Simulation summary

| formula | space group | case | functional | remark | result | expt. |
|---|---|---|---|---|---|---|
| NbFe2Au7 | C2/m | - | r²SCAN | - | mass density 15.85 g/cm3; energy relative to competing phases 59 meV per atom; cohesion energy 3.96 eV per atom; Fermi-level density of states 0.40 per eV per atom | - |
| Ba2ThZr4N8 | R-3m | - | HSE | - | calculated energy band gap 0.82 eV | - |
| Ga2Fe6Nb3Zr | P3m1 | - | r²SCAN | - | G 84 GPa; elastic modulus (E) 214 GPa | - |
| Cu2AgSbO4 | P2/c | - | r²SCAN+rVV10 | - | net magnetic moment μ 0.00 μB/atom | - |
| ReFe3O8 | C2 | - | r²SCAN | - | G 47 GPa; elastic modulus (E) 119 GPa | - |
| Ba2V3MoO4F17 | P1 | start: r²SCAN | G0W0 from r²SCAN | - | lowest direct QP gap from one-shot GW starting from r2SCAN 7.50 eV; direct QP gap minus fundamental QP gap (G_0W_0 from r2SCAN) 0.00 eV | - |
| argentic fluoride | P4_12_12 | - | PBE0 | - | calculated energy band gap 3.45 eV | AgF2 (alpha-AgF2, Pbca): band gap = 2.2 eV (ceramic, spectroscopic ellipsometry) |
| Zn3RuO5 | Pmma | - | r²SCAN+U | - | formation energy per atom -1.46 eV per atom | - |
| AlSc2BiTe5 | Pm | - | r²SCAN+rVV10 | - | average volume per atom 31.3 A^3/atom | - |
| Rh4O3 | P-4m2 | - | r²SCAN | - | mass density 9.29 g/cm3; energy relative to competing phases 155 meV per atom; cohesion energy 4.81 eV per atom; Fermi-level density of states 0.75 per eV per atom | - |
| Sn3InLiCs4 | P-1 | - | HSE | - | calculated energy band gap 1.08 eV | - |
| Ti5Cu8Ga3 | Pm-3m | - | GGA-PBEsol | - | formation energy per atom -0.19 eV per atom | - |
| Pt6BiO8 | Pm-3 | - | r²SCAN | - | net magnetic moment μ 0.00 μB/atom | - |
| TiTa2W2B4C3 | P-6m2 | (0001) surface | GGA-PBEsol | - | γ_surf 4.45 J/m² | - |
| Tc4Ti4Sr7BaO24 | Pmmm | - | r²SCAN | - | G 108 GPa; elastic modulus (E) 273 GPa | - |
| Be3Ni2B | P6_3/mmc | - | the RPA on formation and cohesion (on r²SCAN's orbitals) | - | random-phase-approximation (RPA) formation energy -0.26 eV per atom; RPA cohesive energy 4.21 eV per atom | - |
| MnCd4TeSe4 | I-4 | - | HSE | - | calculated minimum direct band gap 1.48 eV | - |
| GeSeS | P2_1/c | - | r²SCAN+rVV10 | - | net magnetic moment μ 0.00 μB/atom | - |
| CeCs2F6 | C2/c | - | r²SCAN+rVV10 | - | B0 40 GPa | - |
| cubic perovskite barium ruthenium trioxide | Pm-3m | - | r²SCAN | - | mass density 7.35 g/cm3; energy relative to competing phases 31 meV per atom; cohesion energy 5.39 eV per atom; Fermi-level density of states 0.25 per eV per atom | - |
| Pd2Se | Pnma | - | PBEsol+DMFT at 600 K with a fixed double counting | - | magnetic-ion PDOS normalized to the total DOS at the poorer DMFT gap edge (0 when the gap is absent or determined by a wide band) 0.00 % | - |
| Cu3GeO5 | P2/m | - | r²SCAN | - | average volume per atom 10.3 A^3/atom | - |
| Ti2CoY2N5 | C2/m | - | r²SCAN | - | formation energy per atom -1.50 eV per atom | - |
| BaAl2ZrO6 | C2/c | - | r²SCAN | - | formation energy per atom -3.42 eV per atom | - |
| InCo2AgTe6 | P2_1 | - | r²SCAN+rVV10 | the magnetic order is undecided | largest local moment 1.23 μB; magnetic polarization J 0.09 T; Fermi-level spin polarization magnitude 90 %; lowest energy among non-FM spin configurations, referenced to FM 0.0 meV per magnetic atom | - |
| AgAu5Se3 | Imma | - | PET-MAD, harmonic, on a structure that the potential relaxed and DFT didn't | - | MLIP-predicted lowest ω_opt(Γ) (< 0 if imaginary) 35 cm⁻¹; highest Γ-point phonon frequency without LO-TO splitting (machine-learning potential) 231 cm⁻¹; lowest cell-doubling zone-boundary phonon frequency (MLIP, imaginary modes shown as negative) 31 cm⁻¹; wavenumber of the largest imaginary mode from a machine-learned force field (written as negative, 0 if absent) 0 cm⁻¹; highest phonon frequency from a machine-learned interatomic potential 231 cm⁻¹; average vibrational frequency calculated with a machine-learned force field 112 cm⁻¹ | - |
| ScMgSbO5 | C2/c | - | r²SCAN+rVV10 | - | calculated minimum direct band gap 3.29 eV | - |
| PdMn3 | P-4m2 | (100) face | r²SCAN | - | γ_surf 1.67 J/m² | - |
| MgCrAs | P4/nmm | - | r²SCAN+rVV10 | - | formation energy per atom -0.46 eV per atom | - |
| AlCdSiAs3 | I-42d | light: lamp, lifetime: 1, gap: HSE06, bands: semilocal | a photovoltaic cell's simulation (drift-diffusion, with HSE06's gap and AMSET on r²SCAN's bands) | - | power conversion efficiency under lamp illumination 27.4 %; open-circuit voltage under lamp illumination 0.77 V; Jsc/Pin under the lamp 461 mA/W; fill factor under lamp illumination 78 % | - |
| Ca3SbP | R3c | - | AFQMC on cohesion (against r²SCAN) | - | AFQMC correction to the cohesive energy -0.13 eV per atom | - |
| Ca2PdSi | Pmc21 | no spin | r²SCAN | - | mass density 3.77 g/cm3; cohesion energy 3.92 eV per atom; Fermi-level density of states 0.415 per eV per atom | - |